Computed values

Formula & Symmetry & Case & Functional & Remark & Result & measured \\
\hline
(210) orthorhombic Sc$_2$SbS surface & Pnma, No. 62 & - & r²SCAN & - & surface energy σ 1.0 J m⁻² & - \\
tetragonal Ga$_4$GeAs$_2$Te & I-42m, No. 121 & - & Boltzmann equation in r2SCAN+rVV10 & - & Wigner coherence term as a fraction of the total lattice thermal conductivity at 300 K (r2SCAN, Boltzmann transport) 0.72 %; κ$_L$,max/κ$_L$,min at 300 K (r2SCAN, BTE) 1.14; 300 K lattice thermal conductivity (LTC) in the lowest-κ direction from r2SCAN Boltzmann transport calculations 15.29 W/m-K; average phonon broadening relative to mode frequency at 300 K from the BTE with the r2SCAN functional 0.68 %; direction-averaged lattice contribution to the thermal conductivity at 300 K from Boltzmann transport theory at the r2SCAN level 16.71 W/m-K & - \\
Sr2IrO3 & Immm & - & r²SCAN & - & ΔE$_f$ -2.2 eV/atom & - \\
orthorhombic Ba$_2$Sc$_2$O$_5$ & Pbam, No. 55 & - & r²SCAN & - & magnetization M 0.0 μB/atom & - \\
tetragonal Mg$_2$Cd$_2$Te$_3$Se & P-4m2, No. 115 & - & r2SCAN+rVV10 & - & magnetization M 0.0 μB/atom & - \\
cubic HfTa$_3$C$_4$ & Pm-3m, No. 221 & - & Eliashberg theory (on r2SCAN's linear response, with PBEsol's spin-orbit correction) & - & electronic heat capacity coefficient calculated with r2SCAN, after any correction for spin-orbit interaction 9.66 mJ/(mol K²); anisotropic Eliashberg T$_c$ (r2SCAN, with any spin-orbit correction) 9.1 K; electron-phonon coupling constant λ 0.84; superconducting transition temperature from isotropic Eliashberg theory 8.6 K; r2SCAN pairing gap variation over the Fermi surface, with spin-orbit correction if any 41 %; clean-limit London penetration depth (r2SCAN, with any spin-orbit correction) 37 nm & - \\
monoclinic AgHgSbSe$_2$ & P2$_1$/m, No. 11 & - & G0W0 from r2SCAN & - & G0W0 Fermi surface complexity factor for electrons 6.3; m$_e$* (G0W0, lightest direction) 0.16 m0; electron effective mass m* from one-shot GW along the axis of largest mass 1.46 m0; assured Fermi surface complexity factor for electrons from G0W0 2.2; assured m*$_{DOS}$,e (G₀W₀) 0.80 m0 & - \\
monoclinic Sr$_2$GdMoO$_6$ & P2$_1$/c, No. 14 & - & r2SCAN+U & - & magnetization M 0.0 μB/atom & - \\
orthorhombic YF$_3$ & Pnma, No. 62 & - & r²SCAN & - & optical dielectric constant calculated with r2SCAN 2.52 & electronic permittivity = 2.397 (along b, 295 K, polarized infrared reflectance) \\
Cu2 Mg1 S1 Si1 Te3(001) slab & Cm & - & r2SCAN+rVV10 & - & surface energy σ 0.5 J m⁻² & - \\
NaBeAs & P63/mmc & - & MPB, on r2SCAN with the gap of HSE06 & - & smallest distance between the centers of two waveguides for 1550 nm light 1349 nm & - \\
rhombohedral BaPb$_3$Te$_4$ & R-3m, No. 166 & temperature: 600, bands: hse06, carriers: holes, doping: 19 & AMSET without the carriers' screening of phonons (r2SCAN's bands fitted to HSE06's, with spin-orbit coupling) & - & hole mobility at 600 K (AMSET) 10 cm2/V·s; second-best-axis μ$_p$ at 600 K computed with AMSET 13 cm2/V·s; ratio of POP to total scattering rate for holes in the pristine crystal at T = 600 K 97 %; Fröhlich scattering rate for holes in the pristine material at 600 K 285.6 per ps; μ$_p$ from AMSET at 600 K and 10¹⁹ holes/cm³ 10 cm2/V·s; electrical conductivity σ computed with AMSET for 10¹⁹ cm⁻³ hole doping at 600 K 16 S/cm & - \\
spinel Ho$_2$CdS$_4$ & - & - & TASK & 4f levels left out & calculated difference between the minimum direct gap and the fundamental gap with the TASK functional 0.00 eV & - \\
monoclinic Ti$_8$ON$_3$ & P2/m, No. 10 & - & r²SCAN & - & bulk modulus B 207 GPa & - \\
1T-HfTe2 & P-3m1 & - & HSE06 with spin-orbit coupling & - & bandgap calculated using HSE06 with SOC 0.00 eV; signed inversion gap at the HSE06 level (positive if normal, negative if inverted) 0.49 eV & - \\
(110) orthorhombic Li$_4$Ba$_3$As$_4$ surface & Immm, No. 71 & - & r²SCAN & may be polar & surface energy σ 0.8 J m⁻² & - \\